Calculated properties

r2SCAN predicts that Nb5VCN5 in #156 has a crystallographic density Dx of 7.799 g/cm³, a mean NN distance of 2.192 Å, a unit-cell parameter a of 2.941 Å, a cell length c of 16.99 Å and a ⟨d⟩ from the V site to its 6 NNs of 2.133 Å.

r²SCAN+D3(BJ) gives NaSnAs in #186 a crystallographic density Dx of 4.520 g/cm³, a mean NN distance of 2.794 Å, a unit-cell parameter a of 4.009 Å, a cell length c of 11.44 Å and a ⟨d⟩ from the As site to its 3 NNs of 2.691 Å. When it is measured, a = 4.015, c = 11.766 Å (single crystal, 300 K, single-crystal X-ray diffraction).

HSE06 gives In3VSe4 in #217 a crystallographic density Dx of 5.146 g/cm³, a mean NN distance of 2.596 Å, a unit-cell parameter a of 7.714 Å and a ⟨d⟩ from the In site to its 4 NNs of 3.150 Å.

r2SCAN predicts that AgAuCaGeTe4 in #82 has a crystallographic density Dx of 5.663 g/cm³, a mean NN distance of 2.723 Å, a unit-cell parameter a of 6.435 Å, a cell length c of 13.14 Å and a ⟨d⟩ from the Ca site to its 4 NNs of 3.046 Å.